trigonal ordered In0.25Ga0.75N (P3m1) was studied in GW (G0W0 from PBE), where its calculated lowest direct bandgap equals 1.488 eV. As measured, In0.25Ga0.75N (alloy, P63mc) has a band gap of 2.55 eV (film, 105 nm, 295 K, optical transmission).